DFT results

Cs5CuBi2 (space group R-3m) by PET-OMat-S (machine-learned potential) => V/N 48.6 A^3/atom
Ga3Hf3NiRh2 (space group P-62m), (10-10) face, 6.1 Å thick by r2SCAN+rVV10 => vacuum work function 4.11 eV
hexagonal MoSi2, point defect Na(Si), site fraction 1/18 by DFT-HSE06 => calculated energy gap between occupied and unoccupied states 0.000 eV
Sr2SnS3 (space group C2/c), (110) surface, 10.8 Å film by DFT-r2SCAN => EA 1.72 eV
Al3Ca3PtSn2, (10-10) film, ~12 Å thick, indexed on the ordered crystal's axes, outermost Ca replaced by Sr by DFT-PBEsol => calculated electronic band gap 0.00 eV
Cu2Nb (space group I4/mmm), (100) face, 8.1 Å thick by DFT-PBEsol => vacuum work function 4.38 eV
ordered BaSb0.25As0.75 (space group P1) by DFT-r2SCAN => mixing enthalpy with respect to C2/m BaSb and C2/m BaAs 18.20 meV/atom
In2NTi2 (space group R-3m), (10-11) face, 10.8 Å thick by DFT-r2SCAN => vacuum work function 3.49 eV
RuSeSn, (010) film, ~9 Å thick, indexed on the ordered crystal's axes, outermost Se replaced by S by DFT-PBEsol => electronic density of states near the Fermi level (within about 0.2 eV) 0.601 states/eV per atom
ordered Ba0.5Sr0.5MgBi2 (space group I4mm), (100) face, 11.6 Å thick by DFT-PBEsol => vacuum work function 3.69 eV
Ir4Ni5 (space group I4/mmm), (110) face, 16.5 Å thick by r2SCAN+rVV10 => vacuum work function 5.32 eV
2H-Te2W, point defect Y(W), site fraction 1/8 by HLE17 (remark: doubtful) => cell spin magnetic moment 0.978 μB
CuFeSb (space group R-3m) by DFT-r2SCAN => electronic density of states near the Fermi level (within about 0.4 eV) 0.597 states/eV per atom, near-EF spin polarization -35.97 %, largest atomic spin magnetic moment 2.424 μB [measured: CuFeSb (P4/nmm): ordered moment = 1.5 μB (for Fe, neutron powder diffraction)]
ordered Ta0.5Nb0.5W (space group F-43m), point defect Ti(Nb), site fraction 1/8 by vdW-DF-cx (remark: doubtful: it includes the strain energy of another functional's geometry) => substitutional energy 0.10 eV
Ta3NbCo12 (space group P-6m2), neutral Co-on-Ta antisite (site 2 of 2), 48-atom cell, from the pure elements by MACE-MPA-0 (machine-learned potential) => E_form 1.66 eV
zinc-blende AsIn (space group F-43m), point defect Pt(In), site fraction 1/16 by DFT-HSE06 (remark: doubtful: it includes the strain energy of another functional's geometry) => substitutional energy 1.96 eV